| Compound | Space group | System | Method | Remark | Result | lab value |
|---|---|---|---|---|---|---|
| BaY3Pd | Pm-3m | - | DFT (LDA) | - | volume 32.7 Å³ per atom | - |
| LiRhAl2 intermetallic | Fm-3m | - | DFT-HSE06 | - | volume 13.4 Å³ per atom | volume = 13.35 Å³/atom (diffraction) |
| sodium titanium oxide (Na2Ti2O5) | C2/m | - | DFT-r2SCAN | - | formation energy -2.86 eV/atom | Na2Ti2O5 (orthorhombic): formation enthalpy = -2539.7 kJ/mol (298.15 K) |
| Al2SSe2 | C2/m | - | DFT-PBEsol | - | volume 20.0 Å³ per atom | - |
| Zr5VAu2 intermetallic | P-4m2 | - | BEEF-vdW | not the ground state | density of states within about 0.2 eV of the Fermi energy 0.944 states/eV per atom; electron spin polarization in an energy window around E_F -15.27 %; max. atomic spin moment m_s 1.152 μB | - |
| VMnAl2 intermetallic | F-43m | uniaxial [110] strain of -3%, laterally clamped | DFT-r2SCAN | - | lowest optical phonon frequency at Γ (imaginary shown as negative) 226.8 cm-1 | - |
| Ag5Cu | P4/mmm | - | DFT-r2SCAN | - | ρ_0λ along c 9.362 10⁻¹⁶ Ω m² | - |
| zirconium titanium carbide (Zr3TiC) | Pm-3m | - | HSEsol+SOC | - | compression modulus 144 GPa | - |
| sodium indium gallium iodide (NaIn2GaI4) | P2/m | under uniaxial strain of -1.5% in the [001] direction | DFT-PBEsol | - | strain energy 0.342 meV per atom; longitudinal stress in uniaxial tension (+) or compression (−) -0.199 GPa | - |
| ordered YSc0.5In0.5N2 | Pmmm | - | DFT-r2SCAN | - | volume 13.5 Å³ per atom | - |
| indium aluminum antimonide (InAl2Sb3) | Imm2 | - | PBE0 | - | calculated E_g^dir 2.136 eV | - |
| In4Al2P3Sb3 | P3m1 | - | DFT-HSE06 | doubtful: it includes the strain energy of another functional's geometry | formation energy -0.28 eV/atom | - |
| MoRuAg | I4mm | - | DFT-PBEsol | - | calculated energy gap 0.00 eV | - |
| zirconium oxide (ZrO2) | Pnma | - | HSE06+BSE | - | index of refraction n at a wavelength of 589 nm accounting for electron-hole attraction 2.265 | ZrO2 (phase not stated): refractive index = 2.2 (at 633 nm) |
| LaY2In3 intermetallic | P4/mmm | - | DFT (LDA) | - | density of states within about 0.2 eV of the Fermi energy 0.560 states/eV per atom | - |
| Ti2GaN | R-3m | - | PET-OMat-S (machine-learned potential) | - | compression modulus 142 GPa | Ti2GaN (P63/mmc): bulk modulus = 189 GPa (powder, synchrotron XRD in a diamond anvil cell to 50 GPa) |
| CdI2-type HfS2 | - | +1% equibiaxial strain in (0001) | PET-OMat-S+D3(BJ) (machine-learned potential) | without LO-TO splitting | highest optical phonon frequency at Γ 333 cm-1 | unstrained HfS2 (P-3m1): highest zone-centre phonon = 338 cm⁻¹ (Raman at room temperature) |
| ZrPtSn | F-43m | - | PBEsol on HSE06 bands + SOC | - | spherically averaged electron mobility μ_n (300 K) 96.72 cm²/Vs; μ_e along the stress axis at room temperature 96.72 cm²/Vs; mean electron mobility transverse to the applied stress at room temperature 96.72 cm²/Vs; μ_h (300 K, directional average) 129.3 cm²/Vs; hole mobility along the stress direction at room temperature 129.3 cm²/Vs; average hole mobility perpendicular to the stress at room temperature 129.3 cm²/Vs | - |
| LaYO2Te | I4mm | - | DFT-PBEsol | - | calculated energy gap 1.61 eV | - |
| geikielite (MgTiO3) | R-3 | -1.2% uniaxial strain along [1-100] | DFT-PBEsol | without LO-TO splitting | highest optical phonon frequency at Γ 707 cm-1 | unstrained MgTiO3 (R-3): highest zone-centre phonon = 714 cm⁻¹ (powder, 293 K, Raman spectroscopy) |
| LaMn2Ge2N | Cmmm | - | DFT-PBEsol | - | volume 14.7 Å³ per atom | - |
| Ba2MgAu | P3m1 | - | WC | doubtful | mean Fermi speed 2.610 10⁵ m/s | - |
| Mg2NF | I41/amd | - | DFT-PBEsol | - | formation energy -1.84 eV/atom | - |
| Ti2AuC | R3m | - | optPBE-vdW | - | volume 14.2 Å³ per atom | - |
| MnCoTe | F-43m | - | rMS-RPBEl | - | volume 16.5 Å³ per atom | - |
| CaMo2O4 | I41/amd | +1.2% uniaxial strain along [100] | DFT-PBEsol | without LO-TO splitting | highest optical phonon frequency at Γ 584 cm-1 | - |
| B20 CoSi | P213 | +3% uniaxial strain along [111], other dimensions held | GFN1-xTB (tight binding) | without LO-TO splitting | highest optical phonon frequency at Γ 387 cm-1 | unstrained CoSi (P213): highest zone-centre phonon = 420 cm⁻¹ (single crystal, infrared reflectivity) |
| VN2S6 | R3 | +1.5% equibiaxial strain in (0001) | HSE06+D3(BJ) | - | volume 16.8 Å³ per atom | - |
| calcium iron copper oxide (Ca3FeCu2O6) | C2/m | - | DFT-HSE06 | - | volume 11.9 Å³ per atom | - |
| zinc niobium fluoride (ZnNbF6) | P312 | - | DFT (LDA) | without LO-TO splitting | highest optical phonon frequency at Γ 628 cm-1 | - |
| Sr4N2Se | Cmcm | - | DFT-PBEsol | - | lowest optical phonon frequency at Γ (imaginary shown as negative) 39.26 cm-1 | - |
| Ca4PSbO | I4mm | - | DFT-r2SCAN | - | formation energy -1.88 eV/atom | - |